{"compound": "BaNiGe", "space_group": "Pnma, no. 62", "method": "GAM", "atomic volume [A^3/atom]": 28, "experiment": "volume 25.03 Å³/atom (293 K, diffraction)"}
{"compound": "Pb₄SnS₃Se₂", "space_group": "Imm2, no. 44", "system": "-1% biaxial strain parallel to (100)", "method": "HSE12s+SOC", "atomic volume [A^3/atom]": 27}
{"compound": "Ta₄V₃", "space_group": "P6/mmm, no. 191", "method": "MS1", "atomic volume [A^3/atom]": 16}
{"compound": "GaVO₄ (gallium orthovanadate)", "space_group": "I4₁/amd, no. 141", "system": "under 6 GPa pressure", "method": "GGA-PBEsol", "atomic volume [A^3/atom]": 10}
{"compound": "Rh₂Ni₃", "space_group": "Immm, no. 71", "system": "-1.5% biaxial strain parallel to (100)", "method": "GGA-PBEsol", "atomic volume [A^3/atom]": 12}
{"compound": "TiNbWAl", "space_group": "I4/mmm, no. 139", "method": "GGA-PBEsol", "atomic volume [A^3/atom]": 16}
{"compound": "BaZnOS (barium zinc oxysulfide)", "space_group": "P6₃mc, no. 186", "method": "r2SCAN meta-GGA", "atomic volume [A^3/atom]": 21, "experiment": "BaZnOS (Cmcm): volume 19.47 Å³/atom (240 K, diffraction)"}
{"compound": "HfNbSi₂C₄", "space_group": "P3m1, no. 156", "system": "-0.75% biaxial strain parallel to (0001)", "method": "optB88-vdW", "atomic volume [A^3/atom]": 13}
{"compound": "SiO₂ (silicon(IV) oxide)", "space_group": "C2/m, no. 12", "method": "rigid-ion Morse (force field)", "atomic volume [A^3/atom]": 9, "experiment": "SiO2 (P3121): volume 12.62 Å³/atom (diffraction)"}
{"compound": "Sr₂SiO₄ (distrontium silicate)", "space_group": "Fddd, no. 70", "method": "GGA-PBEsol", "atomic volume [A^3/atom]": 15}
{"compound": "Ti2S", "space_group": "P63/mmc", "method": "r²SCAN+SOC", "atomic volume [A^3/atom]": 16, "experiment": "Ti2S (Pnnm): volume 14.72 Å³/atom (diffraction)"}
{"compound": "HfTi₂S₆", "space_group": "P-31m, no. 162", "system": "-0.5% biaxial strain parallel to (0001)", "method": "HSE06+D3(BJ)", "atomic volume [A^3/atom]": 19}
{"compound": "BaScGeF", "space_group": "P4/nmm", "method": "r²SCAN+D3(BJ)", "atomic volume [A^3/atom]": 25}
{"compound": "CdHg₂ZnTe₄", "space_group": "P-4m2, no. 115", "method": "PET-OMat-S (machine-learned potential)", "atomic volume [A^3/atom]": 35}
{"compound": "Li₂AgPS₄", "space_group": "I-42m, no. 121", "method": "r2SCAN meta-GGA", "atomic volume [A^3/atom]": 20}
{"compound": "B2 ScCu", "method": "DFT-LDA", "atomic volume [A^3/atom]": 16, "experiment": "volume 17.26 Å³/atom (diffraction)"}
{"compound": "Ca₂PtO₄", "space_group": "Cmmm, no. 65", "method": "MACE-MPA-0 (machine-learned potential)", "atomic volume [A^3/atom]": 15}
{"compound": "Cs4RbAgO2Te", "space_group": "P4/mmm", "method": "GAM", "atomic volume [A^3/atom]": 42}
{"compound": "Ti2CGe MAX phase", "space_group": "P63/mmc", "system": "+0.5% biaxial strain in the (10-10) plane", "method": "HSE03", "atomic volume [A^3/atom]": 13}
{"compound": "TiPt₄Al₃", "space_group": "P4/mmm, no. 123", "method": "PET-OMat-S (machine-learned potential)", "atomic volume [A^3/atom]": 15}
{"compound": "Sn₃TeSe₅", "space_group": "R3, no. 146", "system": "-1.5% biaxial strain parallel to (0001)", "method": "r²SCAN+rVV10", "atomic volume [A^3/atom]": 27}
{"compound": "Ge₂C", "space_group": "Imm2, no. 44", "method": "PET-OMAD-S (machine-learned potential)", "atomic volume [A^3/atom]": 15}
{"compound": "Ca2Au2AsP", "space_group": "C2/m", "method": "PET-OMat-S+D3(BJ) (machine-learned potential)", "atomic volume [A^3/atom]": 21}
{"compound": "CdRhNiSn", "space_group": "F-43m", "method": "HISS", "atomic volume [A^3/atom]": 15}
{"compound": "CsRbGeCl₄", "space_group": "I4mm, no. 107", "system": "-1% strain applied along the [110] axis", "method": "r2SCAN meta-GGA", "atomic volume [A^3/atom]": 33}
{"compound": "Ca₂CuO₃ (dicalcium cuprate)", "space_group": "Immm, no. 71", "system": "+1% biaxial strain parallel to (100)", "method": "CHGNet 0.3.0 (machine-learned potential)", "atomic volume [A^3/atom]": 13, "experiment": "unstrained Ca2CuO3 (Immm): volume 12.56 Å³/atom (diffraction)"}
{"compound": "Cr3Si-type Nb₃Si", "method": "HSE06 hybrid DFT", "atomic volume [A^3/atom]": 16, "experiment": "Nb3Si (Pm-3m): volume 18.79 Å³/atom (diffraction)"}
{"compound": "Sr₅Al", "space_group": "R32, no. 155", "method": "r2SCAN meta-GGA", "atomic volume [A^3/atom]": 46}
{"compound": "ZnPtAl5", "space_group": "P4/mmm", "method": "r2SCAN meta-GGA", "atomic volume [A^3/atom]": 17}
{"compound": "Mo2RhNi", "space_group": "P4/mmm", "method": "DFT-LDA", "atomic volume [A^3/atom]": 13}
{"compound": "MoAu₃", "space_group": "R-3m, no. 166", "method": "HSE06 hybrid DFT", "atomic volume [A^3/atom]": 17}
{"compound": "TlK₂InCl₄", "space_group": "P2/m, no. 10", "method": "GGA-PBEsol", "atomic volume [A^3/atom]": 31}